Calculated properties

According to HSE06, MnSi4 (Im-3m) (remark: doubtful) has a volume of 15.4 Å³ per atom.
At the r2SCAN level, AgHfPO5 (C2/c) shows a static dielectric constant of 15.6.
According to rVV10, AsSeCl (P3m1) (-1.5% biaxial strain in the (0001) plane) has a lowest optical phonon at the zone centre (negative if imaginary) of 103.5 cm⁻¹.
According to HSE06, CaIn2O4 (P21/m) has a calculated band gap of 3.52 eV. Experimentally, CaIn2O4 (Pnma) has a band gap of 3.2 eV (powder, approximate, RuO2-loaded photocatalyst).
According to G0W0+BSE, NaCuF2 (R-3m) has a binding energy of the lowest direct exciton of 2.385 eV, an energy of the lowest bright exciton of 4.676 eV and a refractive index at 589 nm with excitons of 1.700.
At the r2SCAN level, Pb5C4Ge (I-4m2) shows a calculated band gap of 0.00 eV.
At the PET-OMat-S (machine-learned potential) level, YLaAgCu (F-43m) shows a longitudinal speed of sound in a polycrystal of 3.455 km/s, a transverse speed of sound in a polycrystal of 1.534 km/s and an elastic Debye temperature of 177.2 K.
According to HSE06, ScZn3GaS6 (R3m) has a calculated band gap of 0.68 eV.
At the HSE06 level, Mn2AlB2 MAB phase (remark: doubtful) shows a volume of 8.8 Å³ per atom. Experimentally, it has a volume of 9.35 Å³/atom (diffraction).
At the r2SCAN level, InO (I4/mmm) (+2% biaxial strain in the (001) plane) shows a lattice constant a of 4.001 Å, a lattice constant c of 9.383 Å, a density of 5.784 g/cm³, a mean distance to the nearest neighbour of 2.218 Å, a shortest distance from O to its first shell of neighbours of 2.218 Å and a longest distance from O to its first shell of neighbours of 2.218 Å.
At the PET-MAD-S 1.6 (machine-learned potential) level, LaPdSi (P-6m2) shows a bulk modulus of 82 GPa.
At the HSE06 level, Cu2SiS2Se (Imm2) shows a calculated band gap of 1.31 eV.
At the PBEsol+DMFT level, Ni3SbSn2 (P6/mmm) shows a calculated band gap of 0.00 eV.
At the PBEsol level, B5N4Sb (I-4) shows a formation energy of -0.19 eV per atom.
At the LDA level, CaZnAsI (R-3m) shows a hole mass (harmonic mean over directions) of 0.266 m_e.
At the HISS level, AuAlSe2 (I-42d) (on the lattice of AgAlSe2) shows a calculated band gap of 1.53 eV.
At the HSE06 level, SrTiO3 (R3c) shows a calculated band gap of 3.57 eV. In the lab, SrTiO3 (perovskite) shows a band gap of 3.2 eV (approximate value).
According to r2SCAN, AlPS2TeSe (P1) has a lowest optical phonon at the zone centre (negative if imaginary) of 64.15 cm⁻¹, a mean electronic relative permittivity of 5.894 and a long-wavelength refractive index (mean over directions) of 2.428.
At the r2SCAN+SOC level, Rb2LiBi (Cmcm) (remark: doubtful) shows a hole mass (harmonic mean over directions) of 1.729 m_e.
At the LDA level, cinnabar-type HgSe (+3% biaxial strain in the (11-20) plane, other dimensions held) shows a lowest optical phonon at the zone centre (negative if imaginary) of 20.76 cm⁻¹.
At the PBEsol level, Cs2CaTe2 (Ibam) shows a formation energy of -1.25 eV per atom.
At the PBEsol level, HfZrGa2 (Amm2) shows a bulk modulus of 129 GPa.
According to MACE-MPA-0+D3(BJ) (machine-learned potential), BaCaBiSbO6 (R3) has a volume of 15.1 Å³ per atom.
According to MACE-MPA-0 (machine-learned potential), Zr2CO (P4/mmm) has a highest zone-centre vibration of the computed cell of 457.5 cm⁻¹.
According to LAK, ScIr3B2 (P6/mmm) has a calculated band gap of 0.00 eV.
According to optB88-vdW, NaAgF2 (P63/mmc) has a volume of 13.8 Å³ per atom.
At the r2SCAN level, Sc6CoPtCu4 (C2/m) shows a calculated band gap of 0.00 eV.
At the r2SCAN-L level, Zr3PtPd2Al3 (P-62m) shows a calculated band gap of 0.00 eV.
At the PBEsol level, LaYMo2N6 (Pm) (+1.2% uniaxial strain along [001]) (remark: doubtful) shows a static dielectric constant of 25.3.
According to PBEsol, NiAuBi2 (P-3m1) (remark: doubtful: differences from other cells or methods may come from unequal k-meshes, smearings or other settings) has a shear modulus (Hill average) of 26.99 GPa, a Young's modulus (Hill average) of 73.99 GPa, an elastic constant C11 of 128.3 GPa, an elastic constant C12 of 82.32 GPa, an elastic constant C13 of 73.34 GPa and an elastic constant C33 of 144.5 GPa.
At the Stillinger-Weber (force field) level, Cd3Hg3S2Se4 (P3m1) (remark: without LO-TO splitting) shows a highest zone-center phonon of 359 cm⁻¹.
At the HSE06 level, Pd9InSb2 (P-3m1) shows a formation energy of -0.61 eV per atom.